Simulation summary

Experimentally, AgBiS2 (P-3m1) has a volume of 22.79 Å³/atom (diffraction). r2SCAN+rVV10 gives AgBiS2 (C2/c) a volume of 22.3 Å³ per atom. r²SCAN gives Si2As2H7 (P-1) a volume of 16.3 Å³ per atom. r2SCAN+rVV10 predicts that Mg(BF4)2 (C2/m) has a volume of 10.8 Å³ per atom. r²SCAN predicts that WTc2Si (Fm-3m) has a volume of 14.0 Å³ per atom. r²SCAN predicts that Mg11GeSe8S4 (R-3m) has a volume of 19.8 Å³ per atom. HSE06 predicts that Ga4(P2O7)3 (P21212) has a volume of 12.0 Å³ per atom. r²SCAN predicts that Co3RhSn4 (P-62m) has a volume of 17.8 Å³ per atom. r²SCAN gives sodalite-type LaB3C3 a volume of 8.5 Å³ per atom.